DFT results

Compound	Symmetry	System	Theory	Remark	Result	measured
Au3 Sb4 Y3	I4̄3d	-	r²SCAN+rVV10	-	V/N 24.0 Å³/atom	volume = 23.66 Å³/atom (diffraction)
Cs1 K2 P1	P3̄m1	-	HSE06	-	HSE06 hole complexity factor 3.4; minimum effective mass of holes over all directions at the HSE06 level 3.72 mₑ; largest principal hole effective mass (HSE06) 5.17 mₑ; smallest HSE06 direct gap between the top two valence bands near the band edge 0.02 eV; assured HSE06 complexity factor for holes 3.4; assured DOS mass md* for holes from HSE06 9.20 mₑ	-
(C₂H₆)(CH₄)(HCl)₂(PClF₂)	P1	(011) surface plane	r²SCAN+rVV10	perhaps lowered by a distortion	specific surface energy 0.09 J m-2	-
SnSi4	R-3m	-	r2SCAN	-	ΔHf 0.11 eV atom⁻¹	-